First-principles data

r²SCAN0 predicts that CsIO₃ [R3m, #160] has a unit-cell parameter a of 6.615 Å and a c of 8.028 Å. In the lab, CsIO3 (R3m) shows a = 6.605 Å.

DFT (r2SCAN) gives FeB-type TiSi [Pnma] a unit-cell parameter a of 6.506 Å and a cell parameter along the b axis of 3.633 Å. Measurements on it find a = 6.55, b = 3.64, c = 4.99 Å (published cell of synthetic TiSi, on the paper's own axes).

DFT-PBEsol predicts that beta′-CuZn has a longitudinal acoustic velocity (v_L) of 4.65 km/s, a transverse acoustic velocity of 2.07 km/s and a T_Debye of 263 K. Experiment gives CuZn (Pm-3m) a Debye temperature of 249 K (β' (CsCl type), from Mössbauer recoilless fraction, about 49 at.% Zn, 67Zn Mössbauer recoilless fraction).

vdW-DF3-opt2 gives ureyite (NaCrSi₂O₆) a calculated lowest direct bandgap of 2.12 eV.

RPBE predicts that cubic BaSnO₃ has a unit-cell parameter a of 4.215 Å. When BaSnO3 (Pm-3m) is measured, a = 4.117 Å (cubic).

DFT-PBEsol gives OsGe₂ [C2/m, #12] a mean atomic volume of 15.5 Å3/atom.

revPBE+D3 predicts that Rb₅Li₆B₁₁O₂₂ [C2, #5] has a unit-cell parameter a of 11.715 Å, a cell parameter along the b axis of 7.120 Å, a c of 13.868 Å and a unit-cell angle β of 107.00 deg.

r²SCAN+D4 gives orpiment (As2S3) [P21/c] a unit-cell parameter a of 4.323 Å, a cell parameter along the b axis of 9.697 Å, a c of 12.187 Å and a unit-cell angle β of 110.29 deg. In the lab, it shows a = 4.263, b = 9.606, c = 12.184 Å (monoclinic alpha (orpiment), 300 K, P21/c setting, synchrotron powder XRD, on the paper's own axes).

revPBE+D3 gives neighborite (NaMgF₃) an orientation-averaged shear modulus G of 42.2 GPa, an effective isotropic Young modulus Y of 105 GPa, an isotropic Poisson ratio ν of 0.242, an elastic tensor component C11 of 130 GPa, an elastic tensor component C12 of 38.8 GPa and an elastic tensor component C13 of 45.7 GPa. As measured, NaMgF3 (Pnma) has a shear modulus of 46.7 GPa (single crystal, Brillouin spectroscopy).

revPBE gives jadarite NaLiHSiB₃O₈ a unit-cell parameter a of 6.933 Å, a cell parameter along the b axis of 14.178 Å, a c of 7.919 Å and a unit-cell angle β of 124.52 deg.

DFT (r2SCAN) gives Ag₅IO₆ [R3̄c, #167] a unit-cell parameter a of 5.889 Å and a c of 32.604 Å. Measurements on it find a = 5.937, c = 32.147 Å (diffraction).

DFT (r2SCAN) predicts that AlB2-type NbB2 [P6/mmm] has a mean atomic volume of 9.2 Å3/atom.

DFT (LDA) predicts that Ba₃V₂O₈ [R3̄m, #166] (remark: without LO-TO splitting) has a highest-frequency Γ mode without LO–TO splitting of 877 cm-1.

BEEF-vdW gives β-NaFeO₂ a unit-cell parameter a of 5.766 Å, a cell parameter along the b axis of 7.115 Å and a c of 5.467 Å. Measurements on it find a = 5.672, b = 7.136, c = 5.377 Å (diffraction, on the paper's own axes).

revPBE+D3 gives alpha-MnS [Fm-3m] (remark: D3 may have made this false) a calculated bandgap energy of 0.54 eV.

optB86b-vdW predicts that OsAl2 [I4/mmm] has a ΔE_f of -0.54 eV/atom.

BEEF-vdW gives C15b ZrNi₅ a ΔE_f of -0.32 eV/atom. In experiments on it, the formation enthalpy is -210 kJ/mol, or -0.362 eV per atom.

vdW-DF3-opt2 predicts that Ba2GaSe4 [P21/c] has a unit-cell parameter a of 13.212 Å, a cell parameter along the b axis of 6.429 Å, a c of 20.523 Å and a unit-cell angle β of 104.50 deg. Experiment gives it a = 13.239, b = 6.431, c = 20.643 Å (single crystal, single-crystal X-ray diffraction, on the paper's own axes).

HSE06+D3 predicts that CsCl-type TmAu [Pm3̄m, #221] has a mean atomic volume of 20.9 Å3/atom. In experiments on TmAu (Pm-3m), the volume is 21.80 Å³/atom (diffraction).

RPBE predicts that ilmenite FeTiO3 [R-3] has a unit-cell parameter a of 5.122 Å and a c of 14.374 Å. In the lab, it shows a = 5.08, c = 14.04 Å.

DFT-PBEsol gives Sr₂CdGe₂OS₆ [P4̄2₁m, #113] a calculated lowest direct bandgap of 2.38 eV. As measured, it has a band gap of 3.62 eV (optical).

AM05 gives SrMg₃SiN₄ [I4₁/a, #88] a mean atomic volume of 12.5 Å3/atom. Experiment gives SrMg3SiN4 (I41/a) a volume of 12.40 Å³/atom (293 K, diffraction).

MS2 gives pyrite-type MnTe₂ a mean atomic volume of 26.2 Å3/atom. As measured, it has a volume of 27.89 Å³/atom (diffraction).

SCAN gives NaCl-type CeN a Ce spin magnetic moment m_s of 0.56 μB.

DFT (LDA) predicts that Fe2TiO4 [Imma] has a mean atomic volume of 9.9 Å3/atom. In the lab, Fe2TiO4 (Fd-3m) shows a volume of 11.14 Å³/atom (diffraction).

r²SCAN+D4 predicts that BaNiF4 [Cmc21] (remark: in its own antiferromagnetic order) has a magnetic moment per atom of 0.00 Bohr magnetons per atom.

SCAN gives Ru₂TiSi [Fm3̄m, #225] a unit-cell parameter a of 5.941 Å. Experimentally, it has a = 5.96 Å (L2_1, powder, XRD Rietveld refinement).

B3LYP gives olivine-type Cd₂GeO₄ [Pnma, #62] a calculated bandgap energy of 3.01 eV. When it is measured, the band gap is 3.15 eV (indirect).

r²SCAN+D4 gives hausmannite (Mn₃O₄) a ΔE_f of -2.15 eV/atom. Experimentally, Mn3O4 (I41/amd) has a formation enthalpy of -1387.8 kJ/mol (298 K).

r²SCANh predicts that zircon-type YCrO₄ has a mean atomic volume of 13.1 Å3/atom. Experimentally, YCrO4 (I41/amd) has a volume of 13.17 Å³/atom (diffraction).

vdW-DF2 gives titanite-type CaSi₂O₅ [C2/c, #15] a B_0 of 155 GPa. In the lab, it shows a bulk modulus of 178.2 GPa (titanite structure, A2/a, isothermal, high-pressure phase, K' fixed at 4, high-pressure X-ray diffraction).

G0W0@r²SCAN, plus r²SCAN's shift by spin-orbit coupling gives Ga₂Sn₂S₅ [Pna2₁, #33] (on the r2SCAN structure) a calculated lowest direct bandgap of 2.67 eV.